First-principles data

## (110)-oriented TiO$_{2}$/SiO$_{2}$ superlattice in the rutile structure, 2 and 1 cation planes in turn, stress-free, space group Cmmm, the ideal rutile cell's axes a ≤ b
DFT (PBEsol) results
remark: not checked against measurements; functionals give different space groups
length of lattice vector a: 4.487 Å
b-axis length: 4.487 Å
c: 2.849 Å
volume per formula unit: 28.69 Å^3
maximum deviation from 90° of the angles between lattice vectors: 0.2 deg

## wz-GaN:Zn,Si with 8.33% Zn and 8.33% Si as percentages of all cation sites, stress-free, one quasi-random Ga40Zn4Si4N48 cell
r2SCAN meta-GGA results
remark: not checked against measurements
unit-cell dimension a: 3.169 Å
lattice parameter c: 5.168 Å

## wz-GaN:Zn,Nb with 4.17% Zn and 2.08% Nb as percentages of all cation sites, stress-free, one quasi-random Ga45Zn2NbN48 cell
HSE06 hybrid DFT results
remark: not checked against measurements
unit-cell dimension a: 3.195 Å
lattice parameter c: 5.186 Å

## polar orthorhombic (Pca21) Hf$_{0.5}$Zr$_{0.5}$O$_{2}$ with Sn on 6.25% of the cation sites, (111) film at 0% biaxial strain, one quasi-random Hf15Zr15Sn2O64 cell
r2SCAN meta-GGA results
remark: not checked against measurements
unit-cell dimension a: 5.277 Å
b-axis lattice constant: 5.045 Å
lattice parameter c: 5.078 Å

## wurtzite Al$_{0.67}$Sc$_{0.33}$N containing 8.33 at.% boron relative to total cations, (0001) film at -2% biaxial strain, one quasi-random Al28Sc16B4N48 cell
r2SCAN meta-GGA results
remark: not checked against measurements
unit-cell dimension a: 3.182 Å
lattice parameter c: 5.057 Å

## rocksalt-structured Al$_{0.67}$Sc$_{0.33}$N with substitutional Gd at a cation fraction of 8.33%, stress-free, one quasi-random Al28Sc16Gd4N48 cell
r2SCAN+rVV10 results
remark: not checked against measurements
unit-cell dimension a: 4.316 Å

## La- and Ta-codoped o-HfO$_{2}$ (Pca2₁), La at 6.25% and Ta at 6.25% of the cation sublattice, (001) film at +2% biaxial strain, one quasi-random Hf28La2Ta2O64 cell
r2SCAN+rVV10 results
remark: not checked against measurements
unit-cell dimension a: 5.360 Å
b-axis lattice constant: 5.159 Å
lattice parameter c: 5.022 Å

## rock salt AlN with Gd on 16.7% of the cation sites, stress-free, one quasi-random Al40Gd8N48 cell
r2SCAN meta-GGA results
remark: not checked against measurements
unit-cell dimension a: 4.286 Å

## layered hexagonal (held flat) GaN with As on 8.33% of the anion sites, stress-free, Ga48N44As4 cell
DFT (PBEsol) results
remark: not checked against measurements
unit-cell dimension a: 3.353 Å
lattice parameter c: 5.000 Å

## wurtzite GaN with Mg on 16.7% of the cation sites and Zr on 16.7% of the cation sites, (0001) film at 0% biaxial strain, one quasi-random Ga32Mg8Zr8N48 cell
DFT (PBEsol) results
remark: not checked against measurements
unit-cell dimension a: 3.290 Å
lattice parameter c: 5.216 Å

## perovskite (SrHfO$_{3}$)_8 cell with 1 O missing and Sr occupying 1 of the Hf positions, lowest arrangement found, stress-free, space group P1, pseudocubic axes a ≤ b ≤ c
r2SCAN+rVV10 results
remark: not checked against measurements
length of lattice vector a: 4.076 Å
b-axis length: 4.113 Å
c: 4.137 Å
volume per formula unit: 69.36 Å^3
average inter-octahedral bond angle at the shared anions: 155.7 deg
maximum deviation from 90° of the angles between lattice vectors: 0.5 deg

## rocksalt-structured Al$_{0.83}$Sc$_{0.17}$N with substitutional Y at a cation fraction of 4.17%, stress-free, one quasi-random Al38Sc8Y2N48 cell
DFT-LDA results
remark: not checked against measurements
unit-cell dimension a: 4.143 Å

## polar orthorhombic (Pca21) HfO2 with Ti on 6.25% of the cation sites, (111) film at -2% biaxial strain, one quasi-random Hf30Ti2O64 cell
DFT-LDA results
remark: not checked against measurements
unit-cell dimension a: 5.125 Å
b-axis lattice constant: 4.921 Å
lattice parameter c: 4.947 Å

## LaOs$_{2}$Si$_{2}$ (I4/mmm, #139)
DFT (PBEsol) results
length of lattice vector a: 4.1894 Å
c: 9.9568 Å
expt.: a = 4.199 Å

## zinc blende GaN with Sc on 12.5% of the cation sites, stress-free, one quasi-random Ga42Sc6N48 cell
r2SCAN+rVV10 results
unit-cell dimension a: 4.536 Å

## Pca2₁ Hf$_{0.5}$Zr$_{0.5}$O$_{2}$ with an uncompensated oxygen-vacancy concentration of 3.12% of the O sublattice, (111) film at -2% biaxial strain, one quasi-random Hf16Zr16O62 cell
DFT (PBEsol) results
remark: not checked against measurements
unit-cell dimension a: 5.192 Å
b-axis lattice constant: 5.003 Å
lattice parameter c: 5.001 Å

## beta1-Cu$_{3}$Al
RPBE results
remark: the lattice has imaginary phonons at 295 K in one or more functionals
length of lattice vector a: 5.9156 Å
expt.: a = 5.84 Å (β1, unstable phase, about 300 C)

## o-HfO$_{2}$ (Pca2₁, polar), (011) film at +1% biaxial strain
DFT (PBEsol) results
remark: not checked against measurements
unit-cell dimension a: 5.281 Å
b-axis lattice constant: 5.019 Å
lattice parameter c: 5.049 Å

## layered hexagonal (held flat) GaN with Lu on 8.33% of the cation sites, clamped to the wurtzite phase's (0001) plane at -1% biaxial strain, one quasi-random Ga44Lu4N48 cell
DFT-LDA results
remark: not checked against measurements
unit-cell dimension a: 3.163 Å
lattice parameter c: 5.167 Å

## wurtzite GaN containing 8.33 at.% scandium relative to total cations, (0001) film at -1% biaxial strain, one quasi-random Ga44Sc4N48 cell
r2SCAN+rVV10 results
remark: not checked against measurements
unit-cell dimension a: 3.173 Å
lattice parameter c: 5.220 Å

## wz-AlN:In,Lu with 4.17% In and 4.17% Lu as percentages of all cation sites, stress-free, one quasi-random Al44In2Lu2N48 cell
HSE06 hybrid DFT results
remark: not checked against measurements
unit-cell dimension a: 3.149 Å
lattice parameter c: 5.020 Å

## polar orthorhombic (Pca21) ZrO$_{2}$ with Ce on 12.5% of the cation sites, (111) film at -2% biaxial strain, one quasi-random Zr28Ce4O64 cell
r2SCAN meta-GGA results
remark: not checked against measurements
unit-cell dimension a: 5.271 Å
b-axis lattice constant: 5.095 Å
lattice parameter c: 5.137 Å

## rock-salt MgO with 4 Be for Mg in 16 formula units, one quasi-random cell, (111) film at +1% biaxial strain, space group P1, pseudocubic axes a ≤ b ≤ c
r2SCAN+rVV10 results
remark: not checked against measurements; for one orientation of the dopants
length of lattice vector a: 4.166 Å
b-axis length: 4.177 Å
c: 4.201 Å
volume per formula unit: 18.25 Å^3
maximum deviation from 90° of the angles between lattice vectors: 2.0 deg

## layered hexagonal AlN doped with 16.7 cat% Lu, held flat, clamped to the wurtzite phase's (0001) plane at +2% biaxial strain, one quasi-random Al40Lu8N48 cell
r2SCAN+rVV10 results
remark: not checked against measurements
unit-cell dimension a: 3.271 Å
lattice parameter c: 4.457 Å

## layered hexagonal AlN doped with 25 cat% La, held flat, stress-free, one quasi-random Al36La12N48 cell
r2SCAN meta-GGA results
remark: not checked against measurements
unit-cell dimension a: 3.508 Å
lattice parameter c: 4.741 Å

## polar orthorhombic (Pca21) ZrO2 with Ti on 6.25% of the cation sites, (001) film at +2% biaxial strain, one quasi-random Zr30Ti2O64 cell
DFT-LDA results
remark: not checked against measurements
unit-cell dimension a: 5.305 Å
b-axis lattice constant: 5.095 Å
lattice parameter c: 4.958 Å

## anatase polymorph of TiO$_{2}$ with substitution of 1 Ti by Ba and 2 O by F in every 8 formula units, lowest arrangement found, stress-free, space group P-42m, the ideal anatase cell's axes a ≤ b
r2SCAN+rVV10 results
remark: not checked against measurements
length of lattice vector a: 3.798 Å
b-axis length: 3.798 Å
c: 10.672 Å
volume per formula unit: 38.49 Å^3

## rutile TiO$_{2}$ with 1 Ti replaced by Be and 2 by Sb in a supercell of 8 formula units, lowest arrangement found, stress-free, space group P1, the ideal rutile cell's axes a ≤ b
DFT (PBEsol) results
remark: not checked against measurements; the rutile cell is partly reconstructed
length of lattice vector a: 4.611 Å
b-axis length: 4.720 Å
c: 2.957 Å
volume per formula unit: 32.18 Å^3
maximum deviation from 90° of the angles between lattice vectors: 0.4 deg

## random bcc W0.5V0.5 alloy
r2SCAN meta-GGA results
a-axis length: 3.078 Å
average V-V bond length: 2.655 Å
⟨d(V-W)⟩: 2.659 Å
average W-W bond length: 2.691 Å

## wurtzite ZnO containing 8.33 at.% beryllium relative to total cations, (0001) film at -3% biaxial strain, one quasi-random Zn44Be4O48 cell
DFT (PBEsol) results
remark: not checked against measurements
unit-cell dimension a: 3.086 Å
lattice parameter c: 5.284 Å

## polar orthorhombic (Pca21) HfO$_{2}$ with 25% Zr on the cation sites, the dopants filling adjacent cation planes in turn, normal to the a axis, stress-free, Hf24Zr8O64 cell
DFT-LDA results
unit-cell dimension a: 5.190 Å
b-axis lattice constant: 4.987 Å
lattice parameter c: 5.005 Å

## SrTiO$_{3}$ in the perovskite structure with 1 In and 1 F substituting for Ti and O, respectively, per 4 f.u., lowest arrangement found, stress-free, space group P1, pseudocubic axes a ≤ b ≤ c
r2SCAN+rVV10 results
remark: not checked against measurements
length of lattice vector a: 3.905 Å
b-axis length: 3.981 Å
c: 3.993 Å
volume per formula unit: 62.08 Å^3
average inter-octahedral bond angle at the shared anions: 165.9 deg
maximum deviation from 90° of the angles between lattice vectors: 0.2 deg